Crystal  Space group  System  experimental value  Theory  Cell volume per atom [A^3/atom]
CsRbH4N2  Pm  -  -  MACE-MPA-0+D3(BJ) (machine-learned potential)  17
ordered AlSe₀.₅S₀.₅  R3m, No. 160  -  -  PBEsol+D3  23
SnSi₂  I4̄m2, No. 119  (001) biaxial strain, ε = +2%  -  PBEsol  25
Li3Lu2ScPt3Si3  Imm2  -  -  PBEsol  15
MgCd₂SSe₂  P3m1, No. 156  -  -  B3LYP  22
Mg2CdZn3O6  P3m1  -0.8% biaxial strain in the (10-10) plane  -  r2SCAN  10
Hf2Si  I4/mcm  -1.2% biaxial strain in the (001) plane  -  BEEF-vdW  18
YAlPAs  Cc, No. 9  -  -  PET-OMat-S (machine-learned potential)  22
Ta₂Co  I4/mcm, No. 140  -  volume 15.49 Å³/atom (diffraction)  PET-OMAD-S (machine-learned potential)  15
Fe5Pb  P-3m1  -  -  optB88-vdW  14
TiPt₄Al₃  P4/mmm, No. 123  -  -  r2SCAN+SOC  15
Ba₄O₃F₂  C2/m, No. 12  -  -  PBEsol+D3  22
TiCr2  Fd-3m  +1% uniaxial strain along [111]  unstrained TiCr2 (P63/mmc): volume 14.05 Å³/atom (diffraction)  r2SCAN  13
SrHSBr  P6₃mc, No. 186  -  -  PET-OMat-S (machine-learned potential)  30
Pd₂Sn₂SeS₅  Cm, No. 8  -  -  r2SCAN+rVV10  24
Hg₃ZnSe₂Te₂  R3m, No. 160  -  -  PBEsol  30
MnP-type NiSi  -  (100) biaxial strain, ε = +2%  unstrained NiSi (Pnma): volume 12.15 Å³/atom (diffraction)  PET-OMAD-S (machine-learned potential)  12
WPd₂Ag  P4/mmm, No. 123  (001) biaxial strain, ε = -0.75%  -  rMS-RPBEl  15
Ag₂Ni₃Sn₂  R3̄m, No. 166  -  -  HSE06  16
KBe₂BO₃F₂  R32, No. 155  -  volume 11.78 Å³/atom (diffraction)  r2SCAN+D3(BJ)  11
CaZrIr₂  P4/mmm, No. 123  -  -  PBEsol  18
BaSrCa2S4  Cmmm  -  -  PBEsol  26
Mg₅ZnO₆  R32, No. 155  (0001) biaxial strain, ε = +0.5%  -  rigid-ion Morse (force field)  11
Rb₂PdF₃Cl  Amm2, No. 38  -  -  PET-MAD-S 1.6 (machine-learned potential)  22
PbCdSTe  R3m  -  -  r2SCAN  33
ordered Hg₀.₂₅Zn₀.₇₅Se  P3m1, No. 156  -  -  r2SCAN  24
Sc2SnGeO7  Cm  -  -  r2SCAN  13
RbTaSCl₄  C2, No. 5  -  -  r2SCAN  29
ordered Sn₀.₅Ge₀.₂₅Si₀.₂₅  P4̄m2, No. 115  P = 2 GPa  -  r2SCAN  27
YFe₂SiGe  I4mm, No. 107  -  -  LDA  15
YPd₂Al  P6₃/mmc, No. 194  P = 9 GPa  -  vdW-DF3-opt1  17
CdHgC4N4Se2S2  C2  -  -  r2SCAN  22